Calculated properties

MnPd₄Zn (P2₁/m) was studied in r2SCAN (remark: not the ground state), where its density of states within about 0.4 eV of the Fermi level equals 0.332 states/eV per atom, its spin polarisation near the Fermi level equals -5.75 % and its largest spin moment on one atom equals 4.155 μB.
the (112̄0) CdSeSnTe surface (R3m) (8.5 Å thick) was studied in PBEsol, where its computed band gap equals 0.61 eV.
The (111) surface of vacancy-ordered double perovskite Rb2WCl6 (Fm-3m) (5.7 Å film) was studied in PBE (remark: doubtful: it includes the strain energy of another functional's geometry), where its surface energy equals 0.06 J/m2.
An isolated sheet of AgAlSb₂Se₅ (P3m1) (2-layer slab) was studied in optB88-vdW, where its density of states within about 0.2 eV of the Fermi level equals 0.204 states/eV per atom.
beta-Si3N4 (P63/m) was studied in r²SCAN+rVV10, where its computed widest gap near the Fermi level equals 4.963 eV and its computed gap between filled and empty levels equals 4.963 eV. As measured, Si3N4 (amorphous) has a band gap of 5.0 eV (298 K).
the (112̄0) CdTe₂Zn surface (R3m) (9.0 Å thick) was studied in r2SCAN (remark: doubtful: it includes the strain energy of another functional's geometry), where its surface energy equals 0.26 J/m2.
Neutral antisite tin on the selenium sublattice (next to 3 Sn) in HfS₂Se₂Sn (P3m1) (24-atom simulation cell, with respect to the elemental phases) was studied in PBE+D3(BJ), where its formation energy equals 1.09 eV.
GeS₂ (P4₂/nmc) was studied in HSE06@PBE, where its computed smallest direct gap equals 2.254 eV.
Within PET-OMat-S+D3(BJ) (machine-learned potential), the neutral selenium vacancy (next to 3 Sn) in PtS₂Se₂Sn (P3m1) (24-atom simulation cell, with respect to the elemental phases) is found to have a formation energy of 1.44 eV.
CdSe₂Zn (P3m1) was studied in HSE06@PBE, where its computed widest gap near the Fermi level equals 1.619 eV and its computed gap between filled and empty levels equals 1.619 eV. Experiment gives CdSe2Zn (alloy, F-43m) a band gap of 2.1 eV (experimental value quoted from Adachi's 2009 compilation).
YThP4 (Pmn21) was studied in r2SCAN, where its volume equals 20.6 Å³/atom.
ZrTi5N6 (C2/m) was studied in PBEsol, where its volume equals 9.8 Å³/atom.